DFT results

tetragonal Ru4CoAu4 [I4/mmm, no. 139] was studied in PBEsol, where its atomic volume equals 14.7 A^3/atom.

rhombohedral Sc4Co2Cu [R-3m, no. 166] was studied in MACE-MPA-0 (machine-learned potential), where its lowest ω_opt(Γ) (< 0 if imaginary) equals 95.29 1/cm.

monoclinic AgCNS (-0.5% biaxial strain parallel to (100)) was studied in LAK, where its calculated band-gap energy equals 2.91 eV. In experiments on AgCNS (C2/c), the band gap is 3.4 eV (powder, nanostructure, diffuse reflectance).

Within PET-OMat-S (machine-learned potential), SrCaIrPtSn4 [Amm2] (-0.5% biaxial strain in the (001) plane) is found to have an elastic strain energy of 0.501 meV per atom and a ⟨σ_∥⟩ (tension positive) of -0.651 GPa.

Within HSE12s, rhombohedral Cs2InBiI6 [R3, no. 146] (cell parameters taken from Rb2InBiI6) is found to have a calculated lowest direct band-gap energy E_dir of 1.044 eV.

monoclinic Pb5Si4C3 [Pm, no. 6] (at 2 gigapascals) was studied in LAK, where its density of states within about 0.4 eV of the Fermi energy equals 0.218 states/eV per atom.

Within PBEsol, orthorhombic Cd3SnS2Se2 [Pmm2, no. 25] is found to have a density of states within about 0.2 eV of the Fermi energy of 0.142 states/eV per atom.

Within PET-OMat-S (machine-learned potential), orthorhombic Cu4MnNiGe2S8 [Amm2, no. 38] is found to have an enthalpy of formation of -0.37 eV per atom.

hexagonal TaCoSn [P-62m, no. 189] was studied in OFR2 (remark: doubtful: the average over energy may be far from the value at the Fermi level itself, and can even change the other way), where its density of states within about 0.2 eV of the Fermi energy equals 0.653 states/eV per atom.

KLuO2 [P63/mmc] (at 20 GPa) was studied in OFR2, where its calculated lowest direct band-gap energy E_dir equals 3.876 eV.

Within HSE06, tetragonal Hg3WN4 [I-42m, no. 121] (+2% strain along [001], no Poisson relaxation) is found to have a calculated lowest direct band-gap energy E_dir of 1.491 eV.

Within r²SCAN+rVV10, V2GaC [P63/mmc] (-0.5% uniaxial strain along [1-100]) is found to have a density of states within about 0.2 eV of the Fermi energy of 0.560 states/eV per atom, an elastic strain energy of 0.284 meV per atom and a σ_uniaxial (tensile > 0) of -1.534 GPa.

CdAl2B6 [P6/mmm] was studied in HSE06, where its calculated band-gap energy equals 0.00 eV.

Within PBEsol, rhombohedral In2SbSe [R-3m, no. 166] is found to have a density ρ of 6.911 g/cm^3, an average nearest-neighbour interatomic distance of 2.950 angstrom, an a of 4.169 angstrom, a c-axis length of 20.61 angstrom and a ⟨d_NN⟩ (In site, 6-fold coordination) of 2.957 angstrom.

Within LDA, tetragonal YFeIn5 [P4/mmm, no. 123] (remark: not the ground state) is found to have a magnetic moment per atom of 0.16 μB per atom.

rhombohedral Sc3InAlN5 [R3m, no. 160] was studied in MS2, where its calculated band-gap energy equals 1.20 eV.

Within PBEsol+SOC, hexagonal Zr3CrAl3Si2 [P-62m, no. 189] is found to have a density of states within about 0.2 eV of the Fermi energy of 0.685 states/eV per atom, a highest spin moment of any atom of 1.493 Bohr magnetons and a magnitude of the largest atomic orbital magnetic moment of 0.016 Bohr magnetons.

cubic CaRu4Sb12 [Im-3, no. 204] was studied in PBEsol (remark: doubtful: the average over energy may be far from the value at the Fermi level itself, and can even change the other way), where its density of states within about 0.4 eV of the Fermi energy equals 0.644 states/eV per atom.

rhombohedral Al7Sb5As2 [R3m, no. 160] was studied in TPSSh, where its calculated band-gap energy equals 1.23 eV.

Within HSE06, rhombohedral Y3Sc3Al2N8 [R3m, no. 160] (+1.5% strain along [1-100], no Poisson relaxation) is found to have an average nearest-neighbour interatomic distance of 2.254 angstrom, a shortest bond length from N to its first coordination sphere of 2.167 angstrom and a longest N bond length in the first coordination shell of 2.374 angstrom.

Within HSE06, trigonal Mg4SnSiO8 [P3m1, no. 156] (uniaxial strain ε = +1% along [1-100]) is found to have a calculated lowest direct band-gap energy E_dir of 4.779 eV.

rhombohedral La2VNiO6 [R-3, no. 148] (-0.5% biaxial strain parallel to (0001)) was studied in PBEsol (remark: not the ground state), where its magnetic moment per atom equals 0.24 μB per atom.

Within r²SCAN+rVV10, Mo4Te5S3 [Cm] (+1.5% shear strain between [001] and [010]) is found to have an elastic strain energy of 0.962 meV per atom and a shear component of the stress tensor of 0.898 GPa.

Within N12, monoclinic In4N3P [Cm, no. 8] (+0.8% biaxial strain parallel to (001)) is found to have an elastic strain energy of 1.099 meV per atom and a ⟨σ_∥⟩ (tension positive) of 1.387 GPa.